Relaxed structures from a DFT study of Gd on As's site in As2Se3 (P21/c)

They can include metastable forms and reference structures, such as a clean host or a free molecule. Learned potentials proposed many of the starting structures, and made any amorphous part.

A periodic cell (As23GdSe36), relaxed in r2SCAN+rVV10 with forces of up to 0.16 eV/Å left:
60
Lattice="0 9.9959 0 0.1042 0 12.0943 12.9675 0 0.0064" pbc="T T T"
As 3.739 6.783 0.125
As 8.112 6.763 0.133
As 12.395 6.778 0.059
Se 12.96 8.83 1.15
Se 4.429 8.837 1.154
Se 8.782 8.816 1.159
Se 2.034 2.012 1.5
Se 6.247 2.015 1.488
Se 10.622 1.983 1.478
Se 10.91 5.895 1.789
Se 2.201 5.974 1.82
Se 6.587 5.944 1.85
As 10.342 8.005 2.819
As 1.598 8.116 2.803
As 5.98 8.067 2.837
As 4.849 3.047 3.203
As 0.427 2.805 3.266
As 9.302 3.022 3.261
Se 0.037 0.649 4.215
Se 4.276 0.944 4.233
Se 8.718 0.856 4.322
Se 0.258 7.032 4.539
Se 8.876 6.982 4.515
Se 4.573 7.037 4.551
Se 10.882 3.745 4.848
Se 6.484 3.807 4.844
Se 1.986 3.77 4.867
As 7.06 1.764 5.916
As 2.746 1.797 5.952
As 10.248 8.15 6.116
As 1.643 8.3 6.098
Gd 11.085 1.307 6.234
As 5.976 8.237 6.163
Se 6.651 6.188 7.217
Se 11.045 6.171 7.187
Se 2.24 6.254 7.2
Se 8.57 2.901 7.505
Se 4.168 3.067 7.497
Se 12.834 3.097 7.622
Se 8.789 9.061 7.85
Se 0.097 9.238 7.807
Se 4.481 9.106 7.877
As 8.202 6.943 8.906
As 3.839 6.992 8.86
As 12.521 7.1 8.863
As 2.748 2.081 9.23
As 7.096 1.928 9.269
As 11.528 2.078 9.309
Se 6.545 4.072 10.23
Se 10.754 4.114 10.326
Se 2.285 4.172 10.332
Se 2.479 8.029 10.596
Se 6.803 7.964 10.607
Se 11.079 8.053 10.576
Se 4.341 1.208 10.857
Se 8.63 1.161 10.948
Se 0.102 1.253 10.961
As 4.982 3.235 11.946
As 9.266 3.21 12.026
As 0.764 3.285 12.039

A periodic cell (As23GdSe36, charge +2), relaxed in r2SCAN+rVV10 with forces of up to 0.16 eV/Å left:
60
Lattice="0 9.9959 0 0.1042 0 12.0943 12.9675 0 0.0064" pbc="T T T"
As 3.808 6.809 0.095
As 8.09 6.775 0.119
As 12.395 6.84 0.083
Se 4.437 8.829 1.197
Se 8.723 8.812 1.187
Se 0.051 8.863 1.218
Se 10.517 2.041 1.448
Se 6.341 2.028 1.473
Se 2.108 2.078 1.517
Se 6.562 5.904 1.817
Se 10.891 5.894 1.761
Se 2.251 5.956 1.796
As 1.654 8.049 2.833
As 10.285 7.964 2.813
As 5.981 8.001 2.868
As 0.852 3.374 3.088
As 9.149 2.926 3.196
As 4.941 3.071 3.197
Se 12.413 1.533 4.108
Se 4.374 0.934 4.191
Se 8.662 0.799 4.33
Se 8.879 6.823 4.489
Se 0.258 7.004 4.542
Se 4.558 6.965 4.566
Se 11.03 3.349 4.769
Se 6.498 3.817 4.901
Se 2.274 3.876 4.918
As 7.012 1.731 5.93
As 2.842 1.768 5.902
As 10.235 8.021 6.064
As 1.638 8.242 6.118
As 5.951 8.194 6.151
Gd 10.843 1.077 6.663
Se 10.965 6.084 7.216
Se 2.2 6.243 7.272
Se 6.662 6.179 7.251
Se 8.566 2.865 7.516
Se 4.218 2.982 7.513
Se 12.792 2.946 7.62
Se 8.757 9.059 7.76
Se 13.011 9.167 7.823
Se 4.459 9.097 7.851
As 3.848 7.002 8.882
As 8.193 6.973 8.935
As 12.467 7.036 8.884
As 2.807 1.991 9.246
As 7.063 1.878 9.287
As 11.54 2.065 9.406
Se 6.533 4.063 10.174
Se 2.288 4.115 10.262
Se 10.786 4.121 10.346
Se 2.497 8.041 10.615
Se 6.778 8.004 10.607
Se 11.069 8.068 10.596
Se 4.406 1.201 10.909
Se 0.107 1.217 11.035
Se 8.62 1.169 10.957
As 5.049 3.266 11.95
As 0.782 3.302 11.985
As 9.174 3.268 11.972

A periodic cell (As23GdSe36, charge -2), relaxed in r2SCAN+rVV10:
60
Lattice="0 9.9959 0 0.1042 0 12.0943 12.9675 0 0.0064" pbc="T T T"
As 7.929 6.7 0.097
As 12.339 6.766 0.059
As 3.721 6.782 0.152
Se 8.642 8.747 1.15
Se 4.328 8.82 1.241
Se 12.927 8.795 1.184
Se 2.033 1.952 1.535
Se 6.33 2.003 1.504
Se 10.623 1.978 1.453
Se 10.854 5.845 1.762
Se 2.162 5.919 1.823
Se 6.401 5.834 1.914
As 10.214 7.945 2.783
As 1.566 8.046 2.828
As 5.885 7.968 2.898
As 4.957 3.061 3.22
As 9.303 3.129 3.196
As 0.454 2.76 3.306
Se 8.725 0.957 4.224
Se 12.954 0.634 4.264
Se 4.456 0.916 4.353
Se 8.773 6.999 4.505
Se 0.243 6.953 4.568
Se 4.504 7.025 4.664
Se 6.563 3.866 4.822
Se 2.074 3.707 4.865
Se 10.837 3.756 4.852
As 7.164 1.787 5.917
As 2.833 1.742 5.973
As 10.227 8.202 6.033
As 1.632 8.226 6.122
As 5.943 8.309 6.198
Gd 10.967 1.274 6.26
Se 10.867 6.192 7.203
Se 2.236 6.201 7.253
Se 6.597 6.209 7.325
Se 4.199 3.06 7.534
Se 8.643 3.075 7.456
Se 8.942 9.483 7.514
Se 12.88 2.999 7.573
Se 13.011 9.164 7.794
Se 4.427 9.103 7.911
As 12.4 7.042 8.842
As 3.839 6.963 8.907
As 8.145 6.77 8.991
As 7.174 2.097 9.221
As 2.818 2.045 9.28
As 11.572 2.058 9.275
Se 10.865 4.106 10.314
Se 6.622 4.196 10.29
Se 2.275 4.124 10.372
Se 6.731 7.925 10.599
Se 2.44 8.002 10.623
Se 10.997 8 10.588
Se 0.12 1.173 10.936
Se 4.42 1.18 10.875
Se 8.676 1.19 10.864
As 5.062 3.2 11.993
As 9.328 3.209 11.984
As 0.76 3.187 12.061

A periodic cell (As23GdSe36, charge -1, atomic moments summing to 0.6 μB), relaxed in r2SCAN+rVV10 with forces of up to 0.12 eV/Å left:
60
Lattice="0 9.9959 0 0.1042 0 12.0943 12.9675 0 0.0064" pbc="T T T"
As 8.023 6.743 0.112
As 3.735 6.802 0.129
As 12.371 6.771 0.06
Se 4.372 8.849 1.197
Se 8.724 8.782 1.158
Se 12.945 8.811 1.161
Se 2.014 1.99 1.528
Se 6.289 2.014 1.505
Se 10.627 1.975 1.473
Se 10.885 5.849 1.767
Se 2.19 5.954 1.812
Se 6.503 5.907 1.86
As 5.939 8.032 2.85
As 10.29 7.954 2.795
As 1.581 8.081 2.811
As 4.905 3.06 3.229
As 9.296 3.083 3.228
As 0.43 2.774 3.312
Se 12.942 0.632 4.245
Se 8.71 0.918 4.271
Se 4.346 0.951 4.281
Se 0.264 6.978 4.546
Se 8.835 6.972 4.494
Se 4.557 7.04 4.595
Se 10.84 3.728 4.872
Se 2.022 3.76 4.878
Se 6.523 3.836 4.852
As 7.129 1.78 5.936
As 2.766 1.78 5.964
As 10.254 8.164 6.056
As 1.638 8.262 6.1
As 5.994 8.272 6.173
Gd 10.983 1.239 6.286
Se 2.262 6.239 7.223
Se 10.949 6.163 7.197
Se 6.646 6.21 7.276
Se 8.611 3.015 7.491
Se 4.167 3.071 7.521
Se 12.853 3.018 7.6
Se 8.923 9.33 7.625
Se 0.069 9.174 7.795
Se 4.477 9.111 7.88
As 12.461 7.046 8.846
As 3.848 7.002 8.885
As 8.187 6.874 8.952
As 7.147 2.013 9.25
As 2.777 2.068 9.268
As 11.549 2.057 9.297
Se 6.575 4.123 10.272
Se 10.821 4.101 10.317
Se 2.266 4.153 10.357
Se 2.458 8.042 10.606
Se 6.77 7.958 10.6
Se 11.056 8.027 10.574
Se 4.383 1.209 10.88
Se 8.664 1.169 10.907
Se 0.105 1.212 10.957
As 5.024 3.228 11.977
As 9.314 3.206 12.008
As 0.748 3.236 12.054

A periodic cell (As23GdSe36, charge +1, atomic moments summing to 0.7 μB), relaxed in r2SCAN+rVV10 with forces of up to 0.15 eV/Å left:
60
Lattice="0 9.9959 0 0.1042 0 12.0943 12.9675 0 0.0064" pbc="T T T"
As 3.706 6.818 0.122
As 8.076 6.792 0.13
As 12.378 6.818 0.063
Se 8.736 8.826 1.191
Se 4.385 8.86 1.177
Se 12.915 8.855 1.195
Se 10.674 2.039 1.437
Se 1.984 2.067 1.466
Se 6.28 2.05 1.492
Se 6.537 5.948 1.829
Se 10.885 5.881 1.764
Se 2.166 5.966 1.8
As 10.307 7.973 2.818
As 1.581 8.093 2.808
As 5.938 8.058 2.845
As 9.35 3.002 3.247
As 4.867 3.055 3.212
As 0.406 2.722 3.364
Se 4.299 0.934 4.214
Se 0.051 0.564 4.258
Se 8.786 0.837 4.303
Se 8.859 6.923 4.519
Se 0.248 6.997 4.545
Se 4.536 7.007 4.555
Se 11.027 3.685 4.773
Se 6.514 3.788 4.849
Se 1.979 3.745 4.893
As 7.099 1.729 5.889
As 2.77 1.753 5.946
As 10.236 8.1 6.101
As 5.936 8.231 6.149
As 1.643 8.257 6.098
Gd 11.089 1.212 6.312
Se 11.018 6.146 7.208
Se 2.222 6.234 7.24
Se 6.611 6.203 7.239
Se 8.62 2.888 7.45
Se 4.181 3.042 7.49
Se 12.878 3.04 7.606
Se 8.774 9.07 7.813
Se 0.092 9.209 7.812
Se 4.441 9.121 7.859
As 3.817 7.022 8.884
As 8.173 6.975 8.914
As 12.501 7.082 8.88
As 2.766 2.1 9.249
As 7.135 1.95 9.278
As 11.529 2.082 9.298
Se 6.613 4.109 10.232
Se 10.772 4.143 10.277
Se 2.301 4.198 10.331
Se 6.78 8.014 10.61
Se 2.445 8.076 10.606
Se 11.064 8.078 10.576
Se 8.684 1.187 10.936
Se 4.412 1.262 10.855
Se 13.042 1.291 10.998
As 5.042 3.3 11.954
As 9.287 3.264 11.987
As 0.729 3.361 12.014

A periodic cell (As23GdSe36), relaxed in r2SCAN+rVV10 with forces of up to 0.20 eV/Å left:
60
Lattice="0 9.9959 0 0.1042 0 12.0943 12.9675 0 0.0064" pbc="T T T"
As 12.454 6.839 0.149
As 3.764 6.756 0.156
As 8.136 6.771 0.163
Se 4.42 8.807 1.203
Se 8.768 8.831 1.207
Se 0.137 8.893 1.193
Se 6.251 2.034 1.478
Se 10.604 2.017 1.473
Se 1.952 2.109 1.46
Se 2.183 5.948 1.834
Se 6.601 5.932 1.862
Se 10.965 5.971 1.866
As 5.998 8.04 2.869
As 1.653 8.066 2.876
As 10.364 8.085 2.862
As 4.867 3.049 3.247
As 9.151 3.01 3.163
As 0.588 3.096 3.172
Se 12.985 0.943 4.121
Se 4.313 0.931 4.249
Se 8.536 0.89 4.163
Se 0.241 7.019 4.585
Se 4.619 7.015 4.615
Se 8.977 7.034 4.583
Se 2.203 3.858 4.819
Se 6.475 3.825 4.908
Se 10.672 3.767 4.873
As 11.453 1.722 5.849
As 7.102 1.75 5.92
As 2.74 1.821 5.926
As 10.448 8.18 6.146
As 1.619 8.253 6.181
As 6.004 8.266 6.194
Se 6.808 6.257 7.245
Se 10.97 6.132 7.267
Se 2.239 6.211 7.255
Se 12.774 2.807 7.475
Se 4.138 3.016 7.543
Se 8.573 2.954 7.585
Se 8.911 9.19 7.834
Se 4.478 9.073 7.902
Se 0.124 9.069 7.985
As 3.863 6.956 8.897
As 8.329 7.066 8.943
As 12.509 6.919 8.958
Gd 10.936 1.314 9.076
As 7.01 2.022 9.247
As 2.712 1.98 9.251
Se 10.822 3.969 10.214
Se 2.086 4.075 10.235
Se 6.493 4.128 10.265
Se 2.512 8 10.629
Se 6.843 7.995 10.636
Se 11.085 8.027 10.618
Se 0.099 1.041 10.883
Se 4.328 1.217 10.913
Se 8.582 1.196 10.946
As 0.491 3.138 11.865
As 9.351 3.301 11.946
As 4.95 3.261 11.983

A periodic cell (As23GdSe36, charge +2), relaxed in r2SCAN+rVV10 with forces of up to 0.10 eV/Å left:
60
Lattice="0 9.9959 0 0.1042 0 12.0943 12.9675 0 0.0064" pbc="T T T"
As 0.855 3.639 0.047
As 3.792 6.864 0.104
As 12.452 6.951 0.085
As 8.102 6.745 0.158
Se 0.041 9.021 1.111
Se 8.73 8.795 1.217
Se 4.474 8.877 1.2
Se 6.31 2.049 1.525
Se 2.091 2.159 1.477
Se 10.497 2.027 1.591
Se 6.555 5.89 1.84
Se 11.008 5.976 1.775
Se 2.195 6.069 1.783
As 10.34 8.032 2.84
As 1.632 8.212 2.77
As 5.986 8 2.869
As 0.608 3.085 3.224
As 9.045 3.041 3.275
As 4.914 3.088 3.281
Se 0.066 0.899 4.067
Se 8.485 0.865 4.177
Se 4.292 0.963 4.247
Se 8.985 6.875 4.526
Se 0.29 7.096 4.499
Se 4.537 6.987 4.563
Se 10.707 3.724 4.89
Se 2.159 3.878 4.883
Se 6.474 3.784 4.998
As 11.447 1.647 5.784
As 7.061 1.653 5.945
As 2.724 1.806 5.939
As 10.423 8.013 6.1
As 5.971 8.195 6.134
As 1.652 8.301 6.127
Se 6.655 6.177 7.25
Se 2.2 6.271 7.242
Se 11.048 6.023 7.268
Se 12.71 2.61 7.516
Se 8.62 2.788 7.6
Se 4.149 2.993 7.563
Se 8.795 9.009 7.728
Se 4.486 9.105 7.84
Se 0.116 9.09 7.975
Gd 10.807 0.951 8.826
As 8.214 6.942 8.918
As 12.559 6.923 8.919
As 3.85 7.031 8.875
As 7.012 1.925 9.261
As 2.794 2.029 9.334
Se 6.605 4.085 10.226
Se 2.321 4.217 10.256
Se 11.011 3.59 10.364
Se 11.059 8.073 10.524
Se 6.813 7.952 10.615
Se 2.516 8.11 10.602
Se 8.585 1.037 10.937
Se 4.409 1.247 10.962
Se 12.498 1.908 11.08
As 5.073 3.311 11.991
As 9.223 3.108 12.055

A periodic cell (As23GdSe36, charge -2), relaxed in r2SCAN+rVV10:
60
Lattice="0 9.9959 0 0.1042 0 12.0943 12.9675 0 0.0064" pbc="T T T"
As 7.943 6.712 0.146
As 12.312 6.787 0.138
As 3.739 6.739 0.181
Se 0.058 8.82 1.191
Se 8.612 8.778 1.189
Se 4.324 8.781 1.272
Se 2.019 1.976 1.413
Se 6.39 1.998 1.455
Se 10.666 2.002 1.451
Se 2.149 5.885 1.842
Se 10.835 5.926 1.869
Se 6.425 5.814 1.952
As 10.206 8.053 2.844
As 5.892 7.944 2.935
As 1.586 7.995 2.872
As 0.719 3.017 3.131
As 9.22 3.049 3.123
As 5.04 3.031 3.224
Se 0.055 0.916 4.126
Se 8.708 0.925 4.193
Se 4.575 0.867 4.383
Se 0.204 6.951 4.603
Se 8.843 7.113 4.628
Se 4.514 7.018 4.712
Se 2.352 3.767 4.772
Se 6.626 3.855 4.824
Se 10.79 3.863 4.766
As 11.524 1.842 5.821
As 2.898 1.742 5.919
As 7.255 1.741 5.93
As 10.353 8.351 6.142
As 1.584 8.2 6.188
As 5.939 8.312 6.24
Se 10.817 6.222 7.247
Se 2.201 6.167 7.279
Se 12.873 2.914 7.422
Se 6.628 6.206 7.351
Se 4.222 3.009 7.547
Se 8.662 3.124 7.543
Se 8.958 9.469 7.692
Se 4.398 9.053 7.948
Se 0.085 9.047 7.981
Gd 10.948 1.421 8.867
As 3.829 6.898 8.931
As 12.362 6.897 8.935
As 8.155 6.782 9.026
As 7.135 2.175 9.216
As 2.808 1.963 9.259
Se 10.982 4 10.235
Se 2.169 4.044 10.257
Se 6.612 4.239 10.322
Se 6.717 7.909 10.643
Se 10.965 7.977 10.63
Se 2.449 7.94 10.658
Se 13.017 1.012 10.79
Se 8.723 1.237 10.848
Se 4.438 1.172 10.875
As 0.536 3.045 11.836
As 9.47 3.316 11.912
As 5.058 3.197 12.006

A periodic cell (As23GdSe36, charge +1, atomic moments summing to 0.7 μB), relaxed in r2SCAN+rVV10 with forces of up to 0.12 eV/Å left:
60
Lattice="0 9.9959 0 0.1042 0 12.0943 12.9675 0 0.0064" pbc="T T T"
As 3.768 6.814 0.108
As 8.115 6.759 0.139
As 12.484 6.918 0.105
Se 0.1 8.986 1.141
Se 4.443 8.846 1.179
Se 8.736 8.814 1.197
Se 2.047 2.143 1.449
Se 6.288 2.056 1.473
Se 10.588 2.061 1.501
Se 6.578 5.891 1.822
Se 2.174 6.009 1.78
Se 11.002 5.977 1.786
As 5.983 7.997 2.837
As 1.67 8.139 2.801
As 10.349 8.055 2.822
As 9.125 3.035 3.19
As 0.631 3.106 3.18
As 4.902 3.07 3.24
Se 0.059 0.931 4.053
Se 8.544 0.879 4.134
Se 4.306 0.947 4.216
Se 8.99 6.924 4.519
Se 0.284 7.06 4.514
Se 4.576 6.97 4.558
Se 10.717 3.732 4.868
Se 6.476 3.791 4.945
Se 2.2 3.871 4.853
As 11.477 1.669 5.794
As 7.106 1.682 5.896
As 2.729 1.796 5.905
As 10.43 8.067 6.096
As 5.998 8.194 6.128
As 1.642 8.277 6.134
Se 2.222 6.245 7.238
Se 6.71 6.185 7.241
Se 11.018 6.061 7.256
Se 12.756 2.679 7.495
Se 4.143 2.967 7.544
Se 8.615 2.839 7.575
Se 4.498 9.068 7.837
Se 8.84 9.069 7.752
Se 0.116 9.079 7.953
Gd 10.855 1.096 8.911
As 12.537 6.925 8.923
As 3.862 6.989 8.878
As 8.256 6.983 8.915
As 7.027 1.958 9.243
As 2.753 1.959 9.273
Se 10.941 3.737 10.223
Se 2.168 4.108 10.196
Se 6.551 4.103 10.208
Se 11.084 8.074 10.55
Se 6.822 7.972 10.604
Se 2.516 8.072 10.593
Se 8.598 1.114 10.931
Se 4.372 1.234 10.93
Se 12.763 1.359 11.044
As 9.344 3.223 11.933
As 5.021 3.297 11.957
As 0.703 3.355 11.974

A periodic cell (As47GdSe72, charge +1, atomic moments summing to 0.6 μB), relaxed in r2SCAN+rVV10:
120
Lattice="0.1042 9.9959 12.0943 -0.1042 9.9959 -12.0943 -12.9675 9.9959 -0.0064" pbc="T T T"
Se -2.478 12.024 -10.658
Se -6.461 15.897 -10.249
As -11.377 18.048 -9.289
As -3.905 13.007 -8.934
Se -4.493 10.861 -7.977
Se -0.127 10.885 -8.017
Se -12.782 17.024 -7.544
Se -8.474 17.001 -7.515
Se -2.337 13.762 -7.251
Se -6.551 13.768 -7.192
As -1.617 11.712 -6.263
As -5.935 11.666 -6.217
As -10.371 21.776 -6.197
As -2.664 8.171 -6.023
As -11.413 18.283 -5.966
As -7.059 18.228 -5.928
Se -2.096 6.164 -4.861
Se -2.081 16.125 -4.844
Se -6.449 16.182 -4.846
Se -10.85 16.259 -4.842
Se -0.342 12.764 -4.585
Se -8.885 13.001 -4.584
Se -8.988 22.964 -4.56
Se -4.465 12.852 -4.543
Se -4.223 9.119 -4.314
Se -8.574 19.105 -4.217
Se -4.235 19.059 -4.191
Se -12.927 19.119 -4.132
As -4.812 7.01 -3.18
As -0.546 6.977 -3.185
Gd -2.198 11.156 -3.197
As -0.506 16.946 -3.195
As -9.2 17.009 -3.21
As -4.853 16.955 -3.194
As -10.302 11.999 -2.863
As -6.058 11.955 -2.851
As -10.363 21.953 -2.816
As -6.017 21.981 -2.845
Se -2.284 4.113 -1.865
Se -10.891 14.117 -1.88
Se -6.562 14.088 -1.872
Se -2.135 13.744 -1.83
Se -10.957 24.075 -1.842
Se -6.24 7.993 -1.473
Se -1.986 8.066 -1.507
Se -10.566 18.04 -1.474
Se -6.258 17.961 -1.467
Se -1.923 17.952 -1.477
Se -0.086 1.228 -1.203
Se -4.467 11.118 -1.187
Se -8.704 11.208 -1.206
Se -8.745 21.21 -1.17
Se -4.43 21.198 -1.19
Se -0.329 11.306 -1.045
As -12.42 13.279 -0.163
As -3.792 3.257 -0.139
As -3.729 13.21 -0.138
As -8.089 13.259 -0.129
As -8.11 23.269 -0.124
As -12.392 23.278 -0.048
As -4.84 6.761 0.141
As -0.517 6.872 0.124
As -4.857 16.72 0.118
As -0.512 16.727 0.103
As -9.191 16.775 0.115
As -9.164 26.746 0.114
Se -12.859 28.792 1.144
Se -8.527 8.806 1.181
Se -4.226 8.811 1.219
Se -8.524 18.806 1.191
Se -4.216 18.775 1.161
Se -12.87 18.918 1.18
Se -10.999 12.052 1.411
Se -6.713 12.02 1.479
Se -2.407 12.017 1.521
Se -10.949 22.036 1.5
Se -6.707 22.022 1.465
Se -1.993 5.958 1.829
Se -6.367 15.879 1.849
Se -2.011 15.872 1.829
Se -10.761 15.955 1.803
Se -10.664 25.911 1.852
As -6.953 17.995 2.845
As -2.611 18 2.79
As -11.289 18.068 2.839
As -6.959 8.014 2.851
As -2.631 8.04 2.875
As -12.402 13.04 3.159
As -8.116 13.035 3.211
As -3.845 13.017 3.229
As -12.388 23.025 3.215
As -8.062 23.027 3.232
Se -8.716 10.916 4.195
Se -4.423 10.894 4.211
Se -0.032 10.91 4.201
Se -8.668 20.904 4.207
Se -3.999 16.967 4.533
Se -4.017 6.973 4.578
Se -12.683 17.032 4.558
Se -8.371 16.994 4.576
Se -10.831 13.832 4.812
Se -6.551 13.798 4.894
Se -2.222 13.785 4.859
Se -10.824 23.806 4.886
As -5.92 11.74 5.943
As -1.567 11.739 5.911
As -10.184 21.75 5.928
As -6.99 18.251 6.148
As -2.617 8.182 6.195
As -11.292 18.248 6.172
Se -10.648 16.186 7.217
Se -6.25 16.23 7.226
Se -4.501 12.974 7.517
Se -0.173 12.978 7.505
Se -12.806 19.073 7.896
Se -8.468 19.085 7.892
As -9.072 16.964 8.882
As -1.581 11.989 9.238
Se -6.501 14.108 10.231
Se -10.457 17.986 10.614

A periodic cell (As47GdSe72), relaxed in r2SCAN+rVV10:
120
Lattice="0.1042 9.9959 12.0943 -0.1042 9.9959 -12.0943 -12.9675 9.9959 -0.0064" pbc="T T T"
Se -2.503 12.019 -10.659
Se -6.469 15.909 -10.26
As -11.374 18.031 -9.286
As -3.924 13.017 -8.941
Se -4.515 10.887 -7.961
Se -0.125 10.886 -7.995
Se -12.782 17.011 -7.549
Se -8.459 17.011 -7.525
Se -2.36 13.769 -7.261
Se -6.617 13.791 -7.222
As -5.967 11.719 -6.21
As -1.617 11.738 -6.244
As -10.337 21.78 -6.198
As -2.644 8.212 -5.993
As -11.412 18.261 -5.957
As -7.054 18.234 -5.924
Se -2.086 6.176 -4.876
Se -10.79 16.225 -4.878
Se -6.4 16.187 -4.868
Se -2.105 16.153 -4.868
Se -4.52 12.94 -4.552
Se -0.314 12.856 -4.632
Se -8.92 12.995 -4.601
Se -8.951 22.976 -4.581
Se -4.165 9.178 -4.274
Se -12.914 19.094 -4.152
Se -8.577 19.087 -4.215
Se -4.242 19.086 -4.208
As -0.523 6.951 -3.191
As -4.771 7.055 -3.179
As -0.535 16.931 -3.198
As -9.181 16.978 -3.215
As -4.818 16.97 -3.203
Gd -2.127 11.376 -3.042
As -10.321 11.983 -2.879
As -6.055 11.996 -2.868
As -10.385 21.946 -2.866
As -6.037 21.98 -2.869
Se -2.284 4.097 -1.866
Se -2.285 13.984 -1.894
Se -10.904 14.096 -1.88
Se -6.586 14.105 -1.859
Se -10.993 24.042 -1.867
Se -6.226 8.007 -1.476
Se -1.951 7.983 -1.486
Se -10.556 17.989 -1.474
Se -6.24 17.969 -1.48
Se -1.917 17.986 -1.485
Se -0.119 1.206 -1.203
Se -0.052 11.029 -1.219
Se -8.732 11.199 -1.216
Se -4.479 11.178 -1.179
Se -8.781 21.186 -1.2
Se -4.462 21.193 -1.202
As -3.809 3.247 -0.154
As -12.426 13.249 -0.164
As -3.722 13.286 -0.163
As -12.554 23.093 -0.213
As -8.155 23.24 -0.156
As -8.108 13.244 -0.137
As -4.838 6.759 0.135
As -0.508 6.797 0.147
As -9.166 16.749 0.122
As -4.833 16.743 0.114
As -0.529 16.721 0.091
As -9.174 26.73 0.115
Se -12.838 28.777 1.128
Se -8.525 8.796 1.16
Se -4.186 8.81 1.186
Se -12.81 18.835 1.192
Se -8.522 18.798 1.176
Se -4.186 18.802 1.153
Se -11.012 12.017 1.411
Se -6.742 22.017 1.447
Se -6.716 12.012 1.456
Se -2.37 11.986 1.46
Se -11.023 22.046 1.469
Se -2.026 5.924 1.841
Se -10.7 15.891 1.822
Se -6.343 15.903 1.843
Se -2.032 15.895 1.827
Se -10.694 25.898 1.832
As -6.955 8.029 2.839
As -6.939 18.02 2.832
As -2.595 18.029 2.8
As -2.614 8.033 2.86
As -11.282 17.995 2.864
As -12.395 13.026 3.156
As -8.114 13.033 3.19
As -3.793 12.994 3.163
As -12.431 23.028 3.166
As -8.111 23.02 3.201
Se -8.691 10.916 4.188
Se -4.39 10.892 4.19
Se -0.045 10.916 4.195
Se -8.692 20.901 4.196
Se -3.991 17.022 4.548
Se -4.024 7.007 4.569
Se -12.688 16.978 4.578
Se -8.325 17.002 4.575
Se -10.807 13.822 4.793
Se -6.529 13.814 4.854
Se -2.247 13.79 4.851
Se -10.866 23.803 4.857
As -1.575 11.745 5.898
As -5.902 11.759 5.904
As -10.222 21.752 5.899
As -2.62 8.221 6.18
As -11.289 18.212 6.17
As -6.964 18.271 6.156
Se -10.625 16.16 7.216
Se -6.19 16.258 7.213
Se -4.508 12.987 7.507
Se -0.185 12.982 7.503
Se -12.8 19.049 7.889
Se -8.478 19.074 7.884
As -9.055 16.945 8.878
As -1.594 11.978 9.225
Se -6.516 14.098 10.227
Se -10.456 17.963 10.599

A periodic cell (As47GdSe72, charge +2), relaxed in r2SCAN+rVV10:
120
Lattice="0.1042 9.9959 12.0943 -0.1042 9.9959 -12.0943 -12.9675 9.9959 -0.0064" pbc="T T T"
Se -2.449 12.018 -10.677
Se -6.444 15.908 -10.27
As -11.355 18.039 -9.313
As -3.885 13.009 -8.971
Se -4.455 10.868 -7.991
Se -0.108 10.892 -8.029
Se -12.752 17.005 -7.573
Se -8.459 16.997 -7.532
Se -2.344 13.78 -7.27
Se -6.506 13.778 -7.195
As -1.617 11.726 -6.308
As -5.905 11.669 -6.236
As -10.398 21.79 -6.199
As -2.656 8.135 -6.065
As -11.388 18.262 -5.995
As -7.054 18.226 -5.938
Se -2.053 6.154 -4.883
Se -2.01 16.115 -4.872
Se -6.442 16.179 -4.867
Se -10.849 16.256 -4.851
Se -0.347 12.734 -4.598
Se -8.855 13.016 -4.594
Se -8.991 22.97 -4.558
Se -4.444 12.846 -4.532
Se -4.251 9.087 -4.39
Se -4.22 19.04 -4.202
Se -12.933 19.14 -4.17
Se -8.587 19.115 -4.25
Gd -2.243 11.046 -3.335
As -4.799 6.99 -3.206
As -0.532 7.003 -3.205
As -4.851 16.94 -3.212
As -9.192 17.024 -3.227
As -0.453 16.952 -3.22
As -6.065 11.943 -2.873
As -10.274 12.006 -2.879
As -10.322 21.988 -2.783
As -5.994 21.986 -2.839
Se -2.248 4.11 -1.884
Se -10.855 14.12 -1.885
Se -6.518 14.078 -1.878
Se -10.819 24.154 -1.822
Se -2.032 13.574 -1.673
Se -1.984 8.128 -1.556
Se -6.218 7.981 -1.5
Se -1.906 17.935 -1.516
Se -6.241 17.955 -1.488
Se -10.551 18.074 -1.499
Se -0.067 1.226 -1.214
Se -4.478 11.056 -1.21
Se -8.683 11.21 -1.216
Se -8.712 21.226 -1.15
Se -4.414 21.197 -1.19
Se -0.597 11.823 -0.997
As -3.754 3.26 -0.161
As -12.402 13.281 -0.186
As -8.069 13.26 -0.141
As -8.038 23.282 -0.112
As -3.862 13.101 -0.029
As -4.81 6.777 0.132
As -0.508 6.932 0.088
As -4.852 16.709 0.097
As -9.19 16.802 0.092
As -0.489 16.752 0.076
As -12.115 23.534 0.103
As -9.097 26.785 0.085
Se -4.175 18.758 1.126
Se -12.881 18.989 1.124
Se -12.82 28.8 1.123
Se -8.476 8.834 1.167
Se -4.214 8.83 1.211
Se -8.477 18.822 1.16
Se -10.989 12.06 1.403
Se -6.709 12.026 1.49
Se -10.884 22.024 1.509
Se -6.651 22.018 1.469
Se -2.516 11.99 1.606
Se -1.968 5.998 1.795
Se -6.371 15.874 1.821
Se -1.986 15.864 1.787
Se -10.795 16.021 1.762
Se -10.603 25.908 1.817
As -6.93 8.02 2.849
As -6.931 17.994 2.825
As -2.59 17.979 2.768
As -11.29 18.143 2.793
As -2.616 8.064 2.867
As -12.398 13.052 3.134
As -8.148 13.045 3.217
As -12.377 22.999 3.235
As -8 23.045 3.225
As -3.915 13.04 3.318
Se -8.733 10.924 4.206
Se -0.008 10.888 4.212
Se -8.614 20.926 4.207
Se -4.462 10.903 4.271
Se -3.983 16.928 4.495
Se -8.371 17.002 4.539
Se -12.657 17.078 4.516
Se -3.984 6.975 4.567
Se -10.842 13.85 4.808
Se -6.609 13.812 4.921
Se -2.21 13.783 4.873
Se -10.827 23.807 4.89
As -1.55 11.737 5.917
As -10.141 21.756 5.922
As -5.967 11.755 5.982
As -6.966 18.234 6.112
As -11.257 18.269 6.148
As -2.589 8.174 6.194
Se -10.603 16.201 7.179
Se -6.232 16.212 7.195
Se -4.502 12.981 7.518
Se -0.146 12.97 7.496
Se -12.773 19.083 7.878
Se -8.435 19.094 7.852
As -9.031 16.979 8.851
As -1.558 11.982 9.225
Se -6.451 14.118 10.239
Se -10.41 18.002 10.589
